Calculated properties

Within HISS, MgMnC2O6 [R-3] (remark: without LO-TO splitting) is found to have a highest optical phonon frequency at Γ of 1531 cm^-1.

Within SevenNet-0 (machine-learned potential), Al2PdCuHf2 [C2/m] (remark: without LO-TO splitting) is found to have a highest optical phonon frequency at Γ of 387 cm^-1.

PNO2Cl6 [C2/m] was studied in r2SCAN+D3(BJ) (remark: without LO-TO splitting), where its highest optical phonon frequency at Γ equals 2406 cm^-1.

Within EAM (force field), D022 Pd3Ta [I4/mmm] (remark: without LO-TO splitting) is found to have a highest optical phonon frequency at Γ of 188 cm^-1.

PbMoY [P4/nmm] (constrained to the YMoGe lattice) was studied in HSE06 (remark: without LO-TO splitting), where its highest optical phonon frequency at Γ equals 275 cm^-1.

RhBiF6 [R-3] was studied in SevenNet-0 (machine-learned potential) (remark: without LO-TO splitting), where its highest optical phonon frequency at Γ equals 502 cm^-1.

Within SevenNet-0 (machine-learned potential), HfBi2MgO6 [R3] (remark: without LO-TO splitting) is found to have a highest optical phonon frequency at Γ of 657 cm^-1.

Within HSE06, AlZn2Pd3 [Cmmm] (remark: without LO-TO splitting) is found to have a highest optical phonon frequency at Γ of 292 cm^-1.

Ga3RhLa [I4mm] (constrained to the LaRhSi3 lattice) was studied in PBEsol (remark: without LO-TO splitting), where its highest optical phonon frequency at Γ equals 290 cm^-1.

Within HSE06+D3, In2Ca2S5 [P-3m1] (remark: without LO-TO splitting) is found to have a highest optical phonon frequency at Γ of 424 cm^-1.

ZrSn2GeO8 [I-4] was studied in MACE-MPA-0 (machine-learned potential) (remark: without LO-TO splitting), where its highest optical phonon frequency at Γ equals 696 cm^-1.

Within HSE06, iron(II) oxide [P42/mmc] (constrained to the CuO lattice) (remark: doubtful; without LO-TO splitting) is found to have a highest optical phonon frequency at Γ of 770 cm^-1. As measured, unstrained FeO (rock salt, Fm-3m) has a highest zone-centre phonon of 320 cm⁻¹ (inelastic neutron scattering).

Within PBEsol, manganese tungstate [P-1] (constrained to the CuWO4 lattice) (remark: without LO-TO splitting) is found to have a highest optical phonon frequency at Γ of 835 cm^-1. In the lab, unstrained MnWO4 (P2/c) shows a highest zone-centre phonon of 885 cm⁻¹ (Raman scattering).

Within SevenNet-l3i5 (machine-learned potential), AlAgKF6 [C2] (remark: doubtful; without LO-TO splitting) is found to have a highest optical phonon frequency at Γ of 514 cm^-1.

Within r2SCAN, Mg2La2CuAgP4 [Cm] (remark: without LO-TO splitting) is found to have a highest optical phonon frequency at Γ of 349 cm^-1.

NaBiHf2O6 [Imm2] was studied in PBEsol (remark: without LO-TO splitting), where its highest optical phonon frequency at Γ equals 785 cm^-1.